DFT results

crystal; symmetry; case; method; remark; result; experiment
AlGaSe2Te; R3m; in the SbGaSe2Te lattice; r2SCAN+D3(BJ)-ATM; -; D(E_F) 0.254 states/eV per atom; -
ordered AlTe0.5Se0.25S0.25; P3m1; -; PBE+D3(BJ); -; "hole conductivity effective mass (directional harmonic mean) 0.336 m_e; arithmetic mean of the Voigt and Reuss shear moduli 17.81 GPa; Young's modulus E in the Hill approximation 44.44 GPa; C11 83.68 GPa; C12 22.27 GPa"; -
Ba2ZrSi2O8; P4bm; -1.5% (001) biaxial strain; PET-MAD-S 1.6 (machine-learned potential); -; V/N 15.1 Å³/atom; -
ordered Mn3Ga0.5Al0.5; Cmmm; -; PET-OMat-S (machine-learned potential); -; V/N 12.4 Å³/atom; -
LaBiAl2O6; I-42m; under uniaxial strain of +1.5% in the [100] direction; DFT-r2SCAN; doubtful; hole conductivity effective mass (directional harmonic mean) 1.404 m_e; -
Nb5V2C3N4; Imm2; -1.2% (001) biaxial strain; DFT-PBEsol; -; "DOS near E_F (about ±0.4 eV) 0.529 states/eV per atom; E_strain 5.722 meV/atom; mean in-plane stress σ_∥ (positive = tensile) -7.056 GPa"; -
rock-salt InN; Fm-3m; -; DFT-PBEsol; -; V/N 12.5 Å³/atom; InN (P63mc): volume = 15.39 Å³/atom (diffraction)
NbAsI; Cm; -; PET-OMat-S (machine-learned potential); -; bulk modulus B 27 GPa; -
Sr2TiMnO6; P4/mmm; -; DFT-PBE; -; magnetic moment 0.30 Bohr magnetons per atom; -
ordered HgS0.8Te0.2; I-4m2; -; Stillinger-Weber (force field); -; bulk modulus B 61 GPa; -
Cs2AgFeCl6; P4/mmm; -; SevenNet-0 (machine-learned potential); -; formation enthalpy -1.29 eV/atom; -
NaLaZr2O6; I-42m; +2% (001) biaxial strain; DFT (LDA); -; V/N 13.4 Å³/atom; -
PdTe2; P-3m1; -3% biaxial (0001) strain at constant perpendicular cell length; PET-OMAD-S (machine-learned potential); without LO-TO splitting; highest optical phonon frequency at Γ 196 cm^-1; -
InGa4AlP6; Cm; +1% biaxial strain in the (100) plane; HSE06@PBE; -; theoretical min. direct gap 2.114 eV; -
cubic perovskite BaIrO3; -; -; DFT-r2SCAN; doubtful; magnetic moment 0.25 Bohr magnetons per atom; BaIrO3 (9-layer polytype, C2/m): saturation moment per atom = 0.006 μB (5 K, magnetisation)
PbSi3C3Sn; P3m1; under uniaxial strain of -1.5% in the [11-20] direction; rev-vdW-DF2; -; "mean distance to the closest neighbouring atom 2.062 angstrom; shortest C–neighbor distance in the first coordination shell 1.904 angstrom; maximum first-shell bond length around carbon 2.202 angstrom"; -